First-principles data

crystal, symmetry, case, method, remark, result, expt.
GeSb2S2Te2, #160, -, LDA, doubtful, hole effective mass m_h* harmonically averaged over directions 0.761 m0, -
(100) strontium hydride bromide surface, #129, 8.4 Å thick film, r2SCAN, -, computed minimum direct energy gap 4.454 eV, -
(11-20) HfOTe surface, #156, 5.3 Å thick film, PBEsol, -, nearest-neighbor distance averaged over all atoms 2.225 Å; z_max − z_min of the slab's atomic positions 5.047 Å; shortest nearest-neighbor distance 1.960 Å, -
Ti3IrSi4, #6, "Ge on the Si site (Ge_Si) (site 2 of 4), with 25% germanium", vdW-DF, "doubtful: the average over energy may be far from the value at the Fermi level itself, and can even change the other way", density of states within about 0.4 eV of the Fermi energy 0.550 states/eV per atom, -
sodium carbide, #142, -, PBEsol, -, cell volume per atom 17.5 Å3/atom, volume 18.29 Å³/atom (diffraction)
sinoite (disilicon dinitride oxide), -, -, r²SCAN+D3(BJ), -, computed largest spacing between adjacent energy levels near the Fermi level 5.548 eV; computed E_gap (HOMO-LUMO) 5.548 eV, -
NbWSe2Te2, #156, "neutral Se-on-Te antisite defect (Se_Te) (next to 3 W), supercell size: 24 atoms", rev-vdW-DF2, -, mean outward NN displacement Δr around the defect -0.043 Å; largest atomic shift in the host crystal 0.045 Å, -
NaLiBa2As2, #189, -, HSE06@PBE, -, computed largest spacing between adjacent energy levels near the Fermi level 1.325 eV; computed E_gap (HOMO-LUMO) 1.325 eV, -
(110) L10 NiFe surface, #123, 14.0 Å thick film, PBEsol, -, surface energy γ 2.75 J/m2, -
V2Sn2S6TeSe, #156, -, HSE03, -, computed bandgap energy 0.00 eV, -
Hf4WC5, #166, -, PBEsol, -, lattice parameter along the a axis 3.213 Å; unit-cell edge length c 39.42 Å, -
(11-20) CdZnSeTe surface, #160, 19.7 Å thick film, PBE, -, nearest-neighbor distance averaged over all atoms 2.561 Å; z_max − z_min of the slab's atomic positions 17.90 Å; shortest nearest-neighbor distance 2.408 Å, -
Cu2GaAlO4, C2/m, "neutral H interstitial, under +2.4% of biaxial strain in the (10-10) plane, 32-atom cell", LDA, doubtful, net magnetic moment of the simulation cell (spin only) 0.094 μB; highest spin moment of any atom 0.019 μB, -
Cd4Se3Te, #123, "Sb on the Te site (Sb_Te), 1 out of 4", r2SCAN, -, lattice parameter along the a axis 4.098 Å; unit-cell edge length c 11.60 Å; mean dopant–neighbour distance over the 6 closest atoms 2.916 Å; atomic volume change ΔΩ/Ω_0 -0.243 %, -
NaAg2BiTe4, Fmm2, -, PBEsol, -, cell volume per atom 35.0 Å3/atom, -
(11-20) AlB3N4 surface, #156, 5.4 Å thick film, PBE, -, surface energy γ 0.02 J/m2, -